compound  space group  case  method  mean atomic volume [Å³ per atom]  lab value
h-BN  P63/mmc  started as P63/mmc  GFN1-xTB (tight binding)  9  volume = 9.04 Å³/atom (diffraction)
YPd3Ge  P4mm  -  DFT (PBEsol)  18  -
Ga3Al3Sb3Bi2As  Cm  at 3 GPa  PET-MAD-S 1.6 (machine-learned potential)  27  -
Eu2CrMnBi4  Imm2  -  PET-OMat-S (machine-learned potential)  29  -
Cd4SeTe3  C2/m  -  DFT (PBEsol)  26  -
Sc2Ge2Te5  P-3m1  -  rev-vdW-DF2  29  -
MgCu2  Fd-3m  -  DFT (PBEsol)  14  volume = 14.42 Å³/atom (diffraction)
Ta2O5  Pbam  -  DFT (PBE)  18  Ta2O5 (Pmmm): volume = 12.73 Å³/atom (diffraction)
2H delafossite CuAlO2  -  -3.6% biaxial strain in the (0001) plane  r2SCAN meta-GGA  9  unstrained CuAlO2 (P63/mmc): volume = 9.99 Å³/atom (diffraction)
Sc2LuAlO6  P-6m2  -  r2SCAN meta-GGA  12  -
In2SeS  P-3m1  -  DFT-LDA  27  -
ThIrAl  P-62m  -  MACE-MPA-0 (machine-learned potential)  21  -
In3BAs4  Pm  +1.5% uniaxial strain along [010]  DFT-LDA  24  -
PtP2SnSe6  C2  -  rev-vdW-DF2  26  -
CoPd  Cmmm  +1% uniaxial strain along [001]  DFT (PBEsol)  13  -
Hf2ZrNiSi4  Pm  -1% uniaxial strain along [010]  DFT (PBEsol)  16  -